First-principles data

HfOI2 [R3m], under an applied pressure of 0.5 GPa / vdW-DF3-opt2 / volume: 23.4 Å³/atom
LaFe2Ga [P63/mmc] / PBEsol / volume: 18.4 Å³/atom
zinc(II) oxide [I4/m] / PBEsol / volume: 14.1 Å³/atom [experiment: ZnO (P63mc): volume = 11.80 Å³/atom (diffraction)]
CrPb [P21] / PBEsol / volume: 20.4 Å³/atom
dinickel boride [Immm], under an applied pressure of 4 GPa / PET-OMAD-S (machine-learned potential) / volume: 9.0 Å³/atom [experiment: Ni2B (I4/mcm) at ambient pressure: volume = 8.82 Å³/atom (diffraction)]
antiperovskite Sc3InN [Pm-3m] / LDA / volume: 16.7 Å³/atom [experiment: volume = 17.60 Å³/atom (diffraction)]
USiS [P4/nmm], +1.6% biaxial strain in the (001) plane / r²SCAN (remark: doubtful) / volume: 20.6 Å³/atom [experiment: unstrained USiS (P4/nmm): volume = 19.59 Å³/atom (diffraction)]
HfMo2CrN4 [P-6m2], P-6m2 ordering, 14% unlike pairs / SevenNet-0 (machine-learned potential) / volume: 10.3 Å³/atom
Bi [Pnma] / PET-OMAD-S (machine-learned potential) / volume: 32.6 Å³/atom [experiment: Bi (R-3m): volume = 34.99 Å³/atom (4 K, diffraction)]
ordered Hf0.5Zr0.5Se5 [Amm2] / r2SCAN+D3(BJ) / volume: 26.1 Å³/atom
La3Cu2Ge4 [C2/m], +2.4% [100] uniaxial strain / r²SCAN / volume: 22.7 Å³/atom
Ti2W5 [Fmmm], under biaxial strain of -0.75% in the (001) plane / r²SCAN / volume: 15.9 Å³/atom
Ruddlesden–Popper Sr3Ti2O7 / r²SCAN / volume: 13.0 Å³/atom [experiment: volume = 12.92 Å³/atom (diffraction)]
ordered Hg0.5Zn0.5S0.75Te0.25 [R3m] / Stillinger-Weber (force field) / volume: 24.0 Å³/atom
TaTiSi4 [P2/c] / HSE06 / volume: 14.1 Å³/atom
Y6C2N [C2/m], under biaxial strain of +1.5% in the (010) plane / SevenNet-l3i5 (machine-learned potential) / volume: 23.0 Å³/atom